rev-vdW-DF2 gives Mn2Cl2BrI (R3m) (+0.5% uniaxial strain along [0001]) a mean atomic volume of 26.1 Å3/atom.

MACE-MPA-0+D3(BJ) (machine-learned potential) gives C8H8OS2 (No. 2) (remark: doubtful: it relaxed to a cell whose proportions differ from the given one's by over 8%) a mean atomic volume of 11.1 Å3/atom. Experimentally, it has a volume of 10.56 Å³/atom (123 K, diffraction).

PET-MAD-S 1.6 (machine-learned potential) predicts that AlGaMgSe2TeS (No. 1) (P1 atomic arrangement with 100% mixed pairs) has a mean atomic volume of 26.4 Å3/atom.

r2SCAN+D3(BJ) predicts that C10H8N2S2 (No. 14) (under 0.5 GPa) has a mean atomic volume of 10.2 Å3/atom. As measured, C10H8N2S2 (P21/c) at ambient pressure has a volume of 10.94 Å³/atom (153 K, diffraction).

rev-vdW-DF2 gives HfSnS3Te (No. 156) a mean atomic volume of 25.1 Å3/atom.

MACE-MPA-0 (machine-learned potential) gives MgLa2CoCu (P4/mmm) a mean atomic volume of 26.4 Å3/atom.

DFT (PBEsol) predicts that Sc6Sn2N (P-3m1) has a mean atomic volume of 19.5 Å3/atom.

DFT (r2SCAN) predicts that In3GaN2Sb2 (No. 6) (under uniaxial strain of +1.2% in the [001] direction) has a mean atomic volume of 21.4 Å3/atom.

WC gives SnNiCu2 (No. 123) (under uniaxial strain of -3% in the [110] direction) a mean atomic volume of 13.2 Å3/atom. In experiments on unstrained SnNiCu2 (Fm-3m), the volume is 13.26 Å³/atom (diffraction).

PET-MAD-S 1.6 (machine-learned potential) predicts that TaP (No. 189) has a mean atomic volume of 18.0 Å3/atom.

DFT-LDA gives α-PbO (P4/nmm) (+1% uniaxial strain along [110]) a mean atomic volume of 18.9 Å3/atom. Experiment gives unstrained PbO (P4/nmm) a volume of 19.83 Å³/atom (295 K, diffraction).

DFT (PBEsol) predicts that Hf2S (P63/mmc) (-0.8% uniaxial strain along [1-100]) has a mean atomic volume of 18.8 Å3/atom.

PET-OMat-S (machine-learned potential) predicts that PdFe2Ti3 (No. 123) has a mean atomic volume of 13.9 Å3/atom.

MACE-MPA-0 (machine-learned potential) gives SnO2 (I4/m) a mean atomic volume of 15.6 Å3/atom. Measurements on SnO2 (P42/mnm) find a volume of 11.91 Å³/atom (diffraction).

WC gives Ga2InAs2Sb (P3m1) a mean atomic volume of 27.0 Å3/atom.

rigid-ion Morse (force field) predicts that TiGeO4 (C2/m) (C2/m order with 25% unlike pairs) has a mean atomic volume of 10.8 Å3/atom.